DFT results

PBEsol+SOC predicts that tetragonal MnZn (P4/mmm, No. 123) (↑↑↓ spin order) has a net magnetic moment of 0.43 μB/atom. PBEsol gives orthorhombic Sc2MnCuIn4 (Amm2, No. 38) a net magnetic moment of 0.31 μB/atom. PBEsol+SOC gives trigonal Ce2GeCl2 (P-3m1, No. 164) (at a pressure of 8 GPa) a net magnetic moment of 0.32 μB/atom. r²SCAN predicts that rhombohedral H4MnAs3NS6 (R3, No. 146) (biaxial ε_∥ = +2.25%, (0001) plane) has a net magnetic moment of 0.33 μB/atom. r²SCAN predicts that Ti2FeIr2CuGa2 (P-4m2) (P-4m2 order with 100% unlike pairs) has a net magnetic moment of 0.10 μB/atom. vdW-DF2 gives tetragonal MnCu4Hg5 (P4/mmm, No. 123) (biaxial ε_∥ = -2.4%, (001) plane) a net magnetic moment of 0.37 μB/atom. v2-sregTM gives Nb3CrC2N2 (P3m1) (spins alternating (10-10) planes) a net magnetic moment of 0.00 μB/atom. PBEsol predicts that cubic Hf2CrMn (Fm-3m, No. 225) (-3% axial strain in the [111] direction) has a net magnetic moment of 0.62 μB/atom. HSE06 gives hexagonal Ni2Mo3O8 (P63mc, No. 186) (remark: doubtful: a label or description may not fit the structure that was computed) a net magnetic moment of 0.31 μB/atom. PBEsol gives cubic VReFe4 (F-43m, No. 216) (biaxial ε_∥ = +1%, (001) plane) a net magnetic moment of 0.60 μB/atom. r²SCAN gives tetragonal PuRh2Si2 (I4/mmm, No. 139) (remark: not the ground state; doubtful: the cells may be in different spin or electronic states, so their differences needn't come from the stated change) a net magnetic moment of 1.07 μB/atom. HSE06 gives trigonal Fe3Co3Cu4 (P3m1, No. 156) a net magnetic moment of 1.49 μB/atom. TASK predicts that MnFe3Co (I4mm) (on the lattice of MnFe3Pt) has a net magnetic moment of 2.75 μB/atom. When unstrained UCuAs2 (P4/nmm) is measured, the saturation moment per atom is 0.3175 μB (single crystal, magnetisation). r²SCAN gives tetragonal UCuAs2 (P4/nmm, No. 129) (biaxial ε_∥ = +1.5%, (001) plane) a net magnetic moment of 0.60 μB/atom. PBEsol predicts that Pd3Pt2Ni3 (R3m) (spins alternating (11-20) planes) has a net magnetic moment of 0.00 μB/atom. r²SCAN gives EuFCl (P4/nmm) (+1% uniaxial strain along [001]) a net magnetic moment of 2.33 μB/atom.